{"formula": "monoclinic CoRuSi2", "sg": "P21", "case": "(100) facet, 9.2 Å thick", "xc": "LDA", "net magnetic moment [μB/atom]": 0.00}
{"formula": "orthorhombic NiCo2FeB2", "sg": "Fmm2", "case": "(110) facet, 5.4 Å thick", "xc": "BLYP", "net magnetic moment [μB/atom]": 0.77}
{"formula": "scacchite (MnCl2)", "case": "free-standing 2D crystal, 1L", "xc": "rev-vdW-DF2", "remark": "not the ground state", "net magnetic moment [μB/atom]": 1.67}
{"formula": "Co2Fe3", "case": "(0001)-oriented slab, approx. thickness: 8 Å, orientation: {111} (parent cubic basis)", "xc": "PBE", "net magnetic moment [μB/atom]": 2.32}
{"formula": "rhombohedral GaTiCl6", "sg": "R3", "xc": "PBEsol", "net magnetic moment [μB/atom]": 0.12}
{"formula": "tetragonal Mn2CaGe2", "sg": "I4/mmm", "case": "(100) facet, 7.9 Å thick", "xc": "PBEsol", "net magnetic moment [μB/atom]": 0.90}
{"formula": "AgCo", "case": "(11-20)-oriented slab, ca. 8 Å thick, outermost silver exchanged for copper", "xc": "RPBE", "net magnetic moment [μB/atom]": 0.85}
{"formula": "L12 Pt3Mn", "case": "(111) facet, 8.9 Å thick", "xc": "LDA", "net magnetic moment [μB/atom]": 1.05}
{"formula": "cubic GaFe", "sg": "Pm-3m", "xc": "PBEsol", "net magnetic moment [μB/atom]": 0.35}
{"formula": "monoclinic SnVS3Se", "sg": "P21/m", "case": "free-standing 2D crystal, 2-layer", "xc": "r2SCAN", "net magnetic moment [μB/atom]": 0.16}
{"formula": "TiAuCu2", "sg": "P4/mmm", "case": "(110) surface, 8.9 Å film", "xc": "rVV10", "net magnetic moment [μB/atom]": 0.10}
{"formula": "CsCl-type FeCo", "case": "(110) facet, 4.0 Å thick", "xc": "PBE", "net magnetic moment [μB/atom]": 2.27}
{"formula": "monoclinic Mn5CaS6", "sg": "C2/m", "case": "(100) facet, 5.5 Å thick", "xc": "PBE", "remark": "not the ground state", "net magnetic moment [μB/atom]": 1.84}
{"formula": "tetragonal Co2B", "sg": "I4/mcm", "measured": "saturation moment per atom 0.5222 μB (single crystal, easy-axis spontaneous magnetization from Arrott-Belov plots)", "xc": "LDA", "net magnetic moment [μB/atom]": 0.52}
{"formula": "fcc Co", "measured": "saturation moment per atom 1.74 μB (fcc, saturation magnetization)", "xc": "LDA", "net magnetic moment [μB/atom]": 1.57}
{"formula": "Co4Pd3", "case": "(100) film, about 10 Å thick ({211} on the underlying cubic axes), with Pt for the outermost Pd", "xc": "LDA", "net magnetic moment [μB/atom]": 1.17}